DFT results

| formula | space group | system | measured | theory | remark | result |
|---|---|---|---|---|---|---|
| InB3N4 | Cm | +0.5% biaxial strain in the (001) plane | - | DFT-HSE06 | - | calculated smallest direct gap 1.956 eV |
| NaLiCu$_{2}$S$_{2}$ | Imm2 | - | - | r2SCAN+D3(BJ) | - | mean electron effective mass 0.20 electron masses |
| HfS2 | R-3m | - | - | HSE06+D3(BJ) | - | calculated smallest direct gap 2.947 eV |
| In$_{3}$NAs$_{2}$ | P3m1 | [0001] axis strained uniaxially by +1.5% | - | DFT-r2SCAN | - | density of states within about 0.2 eV of the Fermi level 0.116 states/eV per atom; energy relative to the unstrained cell 1.842 meV/atom; uniaxial stress, positive in tension 1.669 GPa |
| CuB2O4 | C2/c | - | - | DFT-r2SCAN | not the ground state | largest spin moment on one atom 0.714 μB |
| Mg$_{2}$Sc$_{3}$AlO$_{8}$ | R$\bar{3}$m | - | - | DFT-HSE06 | - | calculated band gap 6.1 eV |
| tetragonal CsCdTlF4 | I4mm, no. 107 | - | - | DFT-PBEsol | - | lowest optical phonon at the zone centre (negative if imaginary) -60.09 cm⁻¹; mean electronic relative permittivity 2.934; long-wavelength refractive index (mean over directions) 1.713; birefringence (extraordinary less ordinary index) 0.012 |
| RuGa$_{2}$Al$_{6}$ | P$\bar{6}$2m | - | - | DFT-r2SCAN | - | formation energy -0.2 eV per atom |
| Hg4SSe2Te | P3m1 | - | - | DFT-PBEsol | doubtful | lattice thermal conductivity along the c axis at 300 K 0.499 W/(m K) |
| Zr4GeSi | I422 | - | - | DFT-HSE06 | doubtful: it includes the strain energy of another functional's geometry | formation energy -0.9 eV per atom |
| MnFe$_{3}$Ag$_{2}$Al$_{6}$ | I4mm | - | - | PET-OMat-S (machine-learned potential) | - | shear modulus (Hill average) 56.06 GPa; Young's modulus (Hill average) 145.2 GPa; highest zone-centre vibration of the computed cell 377.3 cm⁻¹; energy of mixing from Fe2AgAl3 and Mn2AgAl3 in the P4/mmm structure 8.215 meV/atom; Poisson's ratio (Hill average) 0.295; longitudinal speed of sound in a polycrystal 5.621 km/s |
| Ge$_{3}$Se$_{2}$Te | P2$_{1}$/m | - | - | MACE-MPA-0 (machine-learned potential) | doubtful: the cell's symmetry or starting geometry may have kept it from a lower structure | formation energy -0.2 eV per atom |
| chalcopyrite copper gallium telluride | - | [110] axis strained uniaxially by +3% | unstrained CuGaTe2 (I-42d): band gap 1.24 eV (at about 300 K) | r2SCAN+SOC | - | calculated band gap 0.5 eV |
| SrTiPt$_{2}$Ga | I$\bar{4}$m2 | (001) biaxial strain, ε = -1.5% | - | DFT-HSE06 | - | lowest optical phonon at the zone centre (negative if imaginary) 92.74 cm⁻¹ |
| CuAu-ordered copper aluminum diselenide | P$\bar{4}$m2 | - | - | DFT-PBEsol | without LO-TO splitting | highest zone-center phonon frequency 383 cm⁻¹ |
| SnGeSi$_{6}$ | P3m1 | - | - | DFT-PBEsol | - | lowest optical phonon at the zone centre (negative if imaginary) 51.80 cm⁻¹ |
| HgSnBiAs | I2$_{1}$2$_{1}$2$_{1}$ | - | - | DFT-HSE06 | - | calculated band gap 0.0 eV |
| Y$_{2}$H$_{2}$SeS$_{3}$ | Pm | [010] axis strained uniaxially by -0.75% | - | DD-r2SCANH | - | calculated smallest direct gap 3.903 eV |
| AlB3N3P | Cm | - | - | AM05 | doubtful: it includes the strain energy of another functional's geometry | formation energy -0.6 eV per atom |
| cadmium tin nitride | R$\bar{3}$m | - | - | WC | - | density of states within about 0.2 eV of the Fermi level 0.098 states/eV per atom |
| Pb2SiO4 | I4/mmm | - | - | WC | doubtful: the cell is unstable against strain in DFT | Young's modulus (Hill average) 76.63 GPa; Poisson's ratio (Hill average) 0.374 |
| TiCr2SiC4 | P3m1 | - | - | DFT-r2SCAN | - | volume 11 Å³ per atom |
| Mo$_{3}$IrPt$_{2}$ | P4/mmm | - | - | DFT-PBEsol | - | resistivity from phonons at 300 K (in the basal plane) 20.94 μΩ cm; resistivity from phonons at 300 K (along c) 35.53 μΩ cm; electron-phonon coupling constant λ 0.784; electrons' mean free path at 300 K 5.599 nm |
| B2 TiCo | Pm-3m | - | - | DFT-PBEsol | - | volume 13 Å³ per atom |